Within DFT (r2SCAN), CaSO4 [P6222] is found to have a V/N of 15 Å^3/atom. When CaSO4 (P6222) is measured, the volume is 14.73 Å³/atom (diffraction).
YZr2N3 [C2/m] was studied in DFT (r2SCAN), where its area-weighted mean surface energy from the Wulff construction equals 1.447 J/m2, its flatness of the Wulff polyhedron equals 1, its elongation of the equilibrium crystal shape equals 1, its sphericity Ψ of the equilibrium particle shape equals 0.81 and its formation energy of a 5 nm nanoparticle equals -1.778 eV atom⁻¹.
Within r2SCAN+rVV10, chalcopyrite-type zinc tin antimonide (no spin) is found to have a mass density of 5.72 g/cc and a cohesive energy of 2.77 eV atom⁻¹. Experimentally, ZnSnSb2 (chalcopyrite, I-42d) has a density of 5.752 g/cm³ (X-ray).
orthorhombic yttrium chromite was studied in hybrid DFT (HSE06), where its maximum local magnetic moment equals 2.40 μ_B, its J_s equals 0.00 T and its min(E_non-FM) − E_FM equals -28 meV per magnetic atom. Experimentally, it has an ordered moment of 3 μB (orthorhombic perovskite, for Cr, neutron diffraction).
Within hybrid DFT (HSE06), Zn3Se2S [Cc] is found to have a heat of formation of -0.9 eV atom⁻¹.
Within r2SCAN+rVV10, against HSE06's band edges, a substitutional Ti impurity at the Mg site (TiMg) in Mg3Se2S [Cc] is found to have a donor level below the CBM of 1.55 eV and a trap depth of the deepest defect level, relative to the nearest band edge of 1.55 eV.
Ta4W2Mo3 [P-3m1] was studied in DFT (r2SCAN), where its G equals 92 GPa and its modulus of elasticity equals 246 GPa.
URuGa [P-62m] was studied in DFT-PBEsol, where its compression modulus equals 154 GPa.
Within hybrid DFT (HSE06), Mg2AsN3 [Cmc2_1] is found to have a V/N of 12 Å^3/atom.
Within r2SCAN+rVV10, ScRu2Sb [Fm-3m] is found to have a surface energy γ of the lowest-energy face in its most stable termination of 1.61 J/m2.
Within DFT (r2SCAN), LiSc2O3 [Immm] (remark: 54% if the elements aren't told apart) is found to have a dominant facet family's share of the equilibrium crystal shape (ECS) area of 47 %.
Na2PbNiO4 [P2/m] was studied in DFT (r2SCAN), where its G equals 63 GPa and its modulus of elasticity equals 158 GPa.